| Formula | Symmetry | System | Functional | Remark | Result | observed |
|---|---|---|---|---|---|---|
| D022 TaAl3 | I4/mmm | +2% uniaxial strain along [110] | GGA-PBEsol | - | lowest optical phonon at the zone centre (negative if imaginary) 160.9 cm⁻¹ | - |
| AlScY2N4 | P2/m, monoclinic | - | PET-MAD-S 1.6 (machine-learned potential) | - | lowest optical phonon at the zone centre (negative if imaginary) -72.92 cm⁻¹ | - |
| ordered CdS0.5Se0.5 | R-3m, rhombohedral | - | GGA-PBEsol | - | lattice constant a 3.901 Å; lattice constant c 19.16 Å; density 6.626 g/cm³; mean distance to the nearest neighbour 2.743 Å | - |
| AuCu2Cl3 | P3m1 | - | PET-OMAD-S (machine-learned potential) | - | volume 19.7 Å³ per atom | - |
| Bi2Ga2CaBa | P2/m, monoclinic | - | PET-MAD-S 1.6 (machine-learned potential) | without LO-TO splitting | top optical phonon 236 cm⁻¹ | - |
| W4Se7Te | P3m1 | -1.5% biaxial strain in the (0001) plane | PBE+D3(BJ) | - | volume 19.9 Å³ per atom | - |
| ordered Mg0.5Zn0.5O | Pmn21, orthorhombic | - | WC | - | volume 11.9 Å³ per atom | - |
| NiAgIn | P3m1 | +1% uniaxial strain along [1-100] | CHGNet 0.3.0 (machine-learned potential) | - | volume 16.6 Å³ per atom | - |
| Pb2ZrHfO6 | P4/mmm | - | GGA-PBE | - | energy of formation -2.45 eV per atom | - |
| α-bismuth telluride | - | - | WC | - | computed band gap 0.00 eV | band gap 0.15 eV (300 K) |
| CuAu-type In0.5Ga0.5As | - | - | r²SCAN | - | volume 25.6 Å³ per atom | - |
| Mo2Ti2CN | Imm2, orthorhombic | - | GGA-PBEsol | - | density of states within about 0.2 eV of the Fermi level 0.739 states/eV per atom | - |
| CdI2-type magnesium iodide | - | - | PBE+D3(BJ) | - | volume 33.5 Å³ per atom | volume 34.18 Å³/atom (150 K, diffraction) |
| ordered Sn0.5Ge0.5 | P63mc, hexagonal | biaxial ε∥ = -1.2%, (11-20) plane | B3PW91 | - | computed smallest direct gap 0.410 eV | - |
| NiPt2Co | Pmmm, orthorhombic | - | LDA | - | density of states within about 0.2 eV of the Fermi level 1.223 states/eV per atom; mean Fermi velocity 2.962 10⁵ m/s; spin polarisation near the Fermi level -52.63 %; largest spin moment on one atom 1.886 μB | - |
| BiTeCl (bismuth tellurochloride) | P63mc, hexagonal | biaxial ε∥ = +1.5%, (0001) plane | PBE+D3(BJ) | without LO-TO splitting | top optical phonon 188 cm⁻¹ | - |
| PbSi2CGe2 | P3m1, trigonal | biaxial ε∥ = +0.8%, (0001) plane | rVV10 | - | computed band gap 0.00 eV | - |
| AlB2-type tantalum diboride | P6/mmm, hexagonal | - | GGA-PBEsol | - | elastic constant C13 210.0 GPa; elastic constant C33 484.8 GPa; elastic constant C44 227.3 GPa; Poisson's ratio (Hill average) 0.230; longitudinal speed of sound in a polycrystal 6.961 km/s; transverse speed of sound in a polycrystal 4.121 km/s | - |
| Sc3Ga2AlN6 | P3m1 | +1.5% biaxial strain in the (0001) plane | GGA-PBE | - | lattice constant a 3.409 Å; lattice constant c 15.72 Å; density 4.044 g/cm³; mean distance to the nearest neighbour 2.003 Å; shortest distance from N to its first shell of neighbours 1.913 Å; longest distance from N to its first shell of neighbours 2.154 Å | - |
| MgSr | Pm-3m, cubic | - | MACE-MPA-0 (machine-learned potential) | - | volume 36.7 Å³ per atom | - |
| Zn2Pb6S3Se5 | Pm, monoclinic | same cell size and shape as Pb6Cd2S3Se5 | r²SCAN | - | hole mass (harmonic mean over directions) 0.320 m_e | - |
| IrNi3CuAl5 | P4mm | - | GGA-PBEsol | - | energy of formation -0.64 eV per atom | - |
| CoTiSr2O6 | P4/mmm, tetragonal | +3% [001] uniaxial strain | LDA | doubtful: the k-mesh, or the interpolation on it, may be too coarse | largest spin moment on one atom 1.268 μB | - |
| cubic perovskite PTO | - | - | GGA-PBE | - | bulk modulus 174 GPa | PbTiO3 (tetragonal perovskite, P4mm): bulk modulus 88 GPa (single crystal, Brillouin light scattering) |